Simulation summary

orthorhombic Sc<sub>3</sub>ZrTi<sub>2</sub>Co<sub>6</sub> in Cmmm, orthorhombic / PBEsol / formation enthalpy: -0.4 eV/atom
tetragonal Ag<sub>2</sub>HgSiSe<sub>4</sub> in I-42m, tetragonal / PBEsol / formation enthalpy: -0.2 eV/atom
AgGeInS₄ in I-4, No. 82 / PBEsol+D3 / formation enthalpy: -0.5 eV/atom
monoclinic W<sub>2</sub>TiS<sub>5</sub>Te in Cm, monoclinic / HSE06+D3(BJ) (remark: doubtful: it includes the strain energy of another functional's geometry) / formation enthalpy: -1.0 eV/atom
tetragonal Ir<sub>2</sub>InAl in P4/mmm, tetragonal / MS2 (remark: doubtful: it includes the strain energy of another functional's geometry) / formation enthalpy: -0.5 eV/atom
orthorhombic RbCsGaF<sub>5</sub> in Pmmm, orthorhombic / r2SCAN / formation enthalpy: -3.1 eV/atom
rhombohedral In<sub>2</sub>CoNiSb<sub>2</sub> in R3m, rhombohedral / N12 / formation enthalpy: -0.2 eV/atom
SrAg2Se2 in I4/mmm / PBEsol / formation enthalpy: -0.8 eV/atom
orthorhombic MoTa<sub>2</sub>W<sub>3</sub> in Cmm2, orthorhombic / r2SCAN+SOC / formation enthalpy: 0.0 eV/atom
MgCu2SiSeTe3 in Cm / LDA / formation enthalpy: -0.3 eV/atom
orthorhombic TaNb<sub>2</sub>MoP<sub>4</sub> in Pmm2, orthorhombic / PET-OMat-S (machine-learned potential) / formation enthalpy: -0.9 eV/atom
orthorhombic Al<sub>4</sub>P<sub>2</sub>AsSb in Pmm2, orthorhombic / PET-MAD-S 1.6 (machine-learned potential) / formation enthalpy: -0.5 eV/atom
Zr8In in I4/mmm / PBEsol / formation enthalpy: -0.1 eV/atom
Hf2As3S in P4mm / MACE-MPA-0 (machine-learned potential) / formation enthalpy: -0.9 eV/atom
hexagonal RbBrF<sub>2</sub> in P6<sub>3</sub>/mmc, hexagonal / r2SCAN / formation enthalpy: -1.9 eV/atom
trigonal NbW<sub>5</sub> in P-3m1, trigonal / HSE06 / formation enthalpy: -0.1 eV/atom
rhombohedral Ga<sub>4</sub>AlPSb<sub>4</sub> in R3m, rhombohedral / HSE06 / formation enthalpy: -0.3 eV/atom
orthorhombic ZrTa<sub>2</sub>C in Cmmm, orthorhombic / vdW-DF-cx (remark: doubtful: it includes the strain energy of another functional's geometry) / formation enthalpy: -0.5 eV/atom
orthorhombic Sr<sub>4</sub>SSe<sub>3</sub> in Pmmm, orthorhombic / MACE-MPA-0 (machine-learned potential) / formation enthalpy: -2.1 eV/atom
rhombohedral BaSr<sub>2</sub>Ga<sub>4</sub>O<sub>9</sub> in R32, rhombohedral / MACE-MPA-0+D3(BJ) (machine-learned potential) / formation enthalpy: -2.4 eV/atom
tetragonal In<sub>3</sub>Al<sub>2</sub>P<sub>5</sub> in I-4m2, tetragonal / mBEEF (remark: doubtful: it includes the strain energy of another functional's geometry) / formation enthalpy: -0.5 eV/atom
cubic HfAg<sub>2</sub>In in F-43m, cubic / rMS-RPBEl / formation enthalpy: 0.0 eV/atom
tetragonal Sc<sub>2</sub>NiAg in P4/mmm, tetragonal / BEEF-vdW / formation enthalpy: -0.4 eV/atom
rhombohedral CaTaN<sub>2</sub> in R-3m, rhombohedral / r2SCAN / formation enthalpy: -1.4 eV/atom [lab value: formation enthalpy -1.668 eV/atom (powder, high-temperature oxide melt drop solution calorimetry)]
Pd3In in Pm-3m / r2SCAN / formation enthalpy: -0.5 eV/atom [lab value: Pd3In (I4/mmm): formation enthalpy -212.6 kJ/mol (powder, 320 K, liquid-tin solution calorimetry)]
cubic TiAl<sub>3</sub>Co<sub>4</sub> in Im-3m, cubic / AM05 (remark: doubtful: it includes the strain energy of another functional's geometry) / formation enthalpy: -0.6 eV/atom
tetragonal HfAsBi in P4/nmm, tetragonal / RPA@r2SCAN / formation enthalpy: -0.3 eV/atom
PdGeF6 in R-3m / PBEsol / formation enthalpy: -1.5 eV/atom
RuRhNiAl3 in P4mm / r2SCAN / formation enthalpy: -0.9 eV/atom
tetragonal TiCu<sub>2</sub>Si in P4/mmm, tetragonal / OFR2 / formation enthalpy: -0.3 eV/atom
tetragonal MgAgAuGeS<sub>4</sub> in I-4, tetragonal / MACE-MPA-0 (machine-learned potential) / formation enthalpy: -0.5 eV/atom
orthorhombic Be<sub>2</sub>Cd<sub>3</sub>STe<sub>4</sub> in Imm2, orthorhombic / optB86b-vdW (remark: doubtful: it includes the strain energy of another functional's geometry) / formation enthalpy: -0.4 eV/atom